Computed values

- TaMo$_2$B$_2$ (space group P4/mbm, tetragonal): TM volume 11.7 Å³/atom
- Ca6CuPtAu (space group P312): PET-MAD-S 1.6 (machine-learned potential) volume 32.9 Å³/atom
- VNi$_2$Al (space group Fm-3m, cubic): MACE-MPA-0 (machine-learned potential) volume 12.1 Å³/atom
- bcc gold: SevenNet-0 (machine-learned potential) volume 18.3 Å³/atom; vs experiment: Au (Fm-3m): volume = 16.96 Å³/atom (diffraction)
- Sc$_3$RuAl$_3$Sn$_2$ (space group P-62m, hexagonal): SevenNet-l3i5 (machine-learned potential) volume 19.5 Å³/atom
- FeB-type hafnium monosilicide: DFT (PBEsol) volume 16.8 Å³/atom; vs experiment: volume = 16.97 Å³/atom (diffraction)
- Nb2SiSTe (space group P3m1): r2SCAN+D3(BJ) volume 20.7 Å³/atom
- Sc$_4$SbTeSe$_2$ (space group P2/m, monoclinic): PET-MAD-S 1.6 (machine-learned potential) volume 22.8 Å³/atom
- Ta3Mo13 (space group Pm-3m): HISS volume 15.7 Å³/atom
- PtCuAl (space group P-3m1, trigonal): r2SCAN meta-GGA volume 13.6 Å³/atom
- ZrPdSn (space group P6$_3$/mmc, hexagonal): r2SCAN meta-GGA volume 19.3 Å³/atom; vs experiment: ZrPdSn (F-43m): volume = 21.05 Å³/atom (diffraction)
- Al6AsP5 (space group R3): WC volume 20.9 Å³/atom
- Ge$_3$Sn$_2$Pb$_3$ (space group Fmm2, orthorhombic): r2SCAN meta-GGA volume 32.6 Å³/atom
- ordered ScAs$_{0.5}$Sb$_{0.5}$ (space group P4/mmm, tetragonal): HSE06 hybrid DFT volume 22.9 Å³/atom
- La$_3$PdPt$_3$Ga$_4$ (space group Imm2, orthorhombic): PET-MAD-S 1.6 (machine-learned potential) volume 21.4 Å³/atom
- Y$_2$ScNiZn$_2$ (space group P2/m, monoclinic): HSE06 hybrid DFT volume 20.4 Å³/atom
- A15 V$_3$As: PET-OMat-S (machine-learned potential) volume 13.2 Å³/atom
- BaZn2Sb2 (space group Pnma): r2SCAN+D3(BJ) volume 27.3 Å³/atom
- Nb3VW3 (space group Cm): DFT (PBEsol) volume 16.0 Å³/atom
- ordered YSe$_{1.5}$S$_{0.5}$ (space group P1, triclinic): r2SCAN+D3(BJ)-ATM volume 25.3 Å³/atom
- BaSrZrTaO$_6$ (space group F-43m, cubic): MACE-MPA-0 (machine-learned potential) volume 14.4 Å³/atom
- Ta$_5$Tl$_3$ (space group Cmmm, orthorhombic): DFT (PBEsol) volume 19.0 Å³/atom
- In$_2$Al$_3$GaP$_4$As$_2$ (space group C2, monoclinic): PET-OMAD-S (machine-learned potential) volume 22.7 Å³/atom
- TaMo6 (space group R-3): r2SCAN meta-GGA volume 15.9 Å³/atom